First-principles data

| Crystal | Symmetry | Case | expt. | Method | Remark | Result |
|---|---|---|---|---|---|---|
| Cs5Rb6NaO12 | Pmm2 | - | - | DFT (r2SCAN) | - | volume 24 Å³/atom |
| (100) CePd2Ga2 surface | P4/nmm | 4.2 Å film | - | DFT (PBEsol) | - | surface energy 1.3 J/m2 |
| (11-20) SrCdF4 surface | R-3m | 4.0 Å film | - | DFT-LDA | - | electron affinity 2.7 eV |
| tetrataenite (FeNi) | - | (110) facet, 5.2 Å film | - | DFT (PBE) | - | net moment 1.7 μB/atom |
| ordered In0.5Ga0.5Te | I222 | - | - | DFT (PBE) | - | volume 31 Å³/atom |
| AgTe3 | Im-3m | - | AgTe3 (R3m): volume = 28.44 Å³/atom (diffraction) | DFT (PBE) | - | volume 29 Å³/atom |
| ordered Sn0.9Si0.1 | Cm | V_Sn^{0} defect (site 5 of 9), 30-atom cell, Sn-rich | - | DFT-LDA | doubtful: it includes the strain energy of another functional's geometry | defect formation energy 1.9 eV |
| HfSSe | P3m1 | neutral Hf vacancy, 27-atom cell | - | PBE+D3(BJ) | - | mean outward shift of the defect site's first shell of neighbours 0.195 Å; largest shift of a host atom 1.022 Å |
| bulk Janus 3R-MoSSe | - | - | - | DFT (r2SCAN) | - | mean electron mass 0.59 m_e |
| NbS2 | - | Te substituting for S in a sheet, 1 in 24 | - | DFT (r2SCAN) | - | density of states within about 0.4 eV of the Fermi level 0.271 states/eV per atom |
| Ta3NbN4O4 | Cm | C_N defect (next to 1 Nb and 1 Ta), 25% C | - | DFT (r2SCAN) | - | lattice constant a 13.40 Å; lattice constant b 3.855 Å; lattice constant c 6.768 Å; mean distance from the doped site to its 2 nearest neighbours 2.013 Å; change in volume per atom 2.397 % |
| Cu2InGaO4 | Pmma | V_Ga^{0} defect, 32-atom cell | - | DFT (PBE) | - | mean outward shift of the defect site's first shell of neighbours 0.229 Å; largest shift of a host atom 0.243 Å |
| (001) wolframite-type ZnWO4 surface | - | 10.0 Å film | - | DFT (PBE) | - | ionization energy 7.7 eV |
| HfZrTi2Ge2Si6 | C2 | - | - | PET-OMat-S (machine-learned potential) | - | transverse speed of sound in a polycrystal 3.839 km/s; elastic Debye temperature 503.0 K |
| ordered HgTe0.5Se0.5 | P-4m2 | - | - | r2SCAN+D3(BJ)-ATM | - | volume 32 Å³/atom |
| Si5C3Ge2 | I-4m2 | N substituting for C (site 1 of 2), 16.7% N | - | DFT (PBEsol) | - | lattice constant a 3.359 Å; lattice constant c 24.54 Å; mean distance from the doped site to its 4 nearest neighbours 1.940 Å; change in volume per atom 0.442 % |
| Mg5Cd2O7 | C2/m | neutral O vacancy (site 4 of 4), 42-atom cell, from the pure elements | - | DFT (PBEsol) | - | defect formation energy 4.2 eV |
| CaPd2As2 | - | (100) film, about 9 Å thick (on the ordered crystal's own axes), with Si for the outermost As | - | DFT-LDA | - | calculated band gap 0.0 eV |
| CoIrNi2Si8 | R-3m | - | - | GFN1-xTB (tight binding) | - | bulk modulus 120 GPa |
| HfNbN2 | P-3m1 | (11-20) surface, 4.5 Å film | - | DFT (r2SCAN) | - | calculated band gap 0.0 eV |
| ordered Sn0.5Ge0.5 | Fmmm | - | - | SevenNet-0 (machine-learned potential) | - | volume 24 Å³/atom |
| Na4GeO3 | Cc | - | - | DFT (PBEsol) | - | energy of formation -1.5 eV/atom |
| PbSiGe2 | R3m | - | - | PET-MAD-S 1.6 (machine-learned potential) | - | shear modulus (Hill average) 27.98 GPa; Young's modulus (Hill average) 71.78 GPa; elastic constant C11 92.50 GPa; elastic constant C12 35.65 GPa; elastic constant C13 32.74 GPa; elastic constant C33 108.7 GPa |
| Ge3C | Cm | In substituting for Ge (site 1 of 12), 1 in 36 | - | GFN1-xTB (tight binding) | - | density of states within about 0.4 eV of the Fermi level 0.083 states/eV per atom |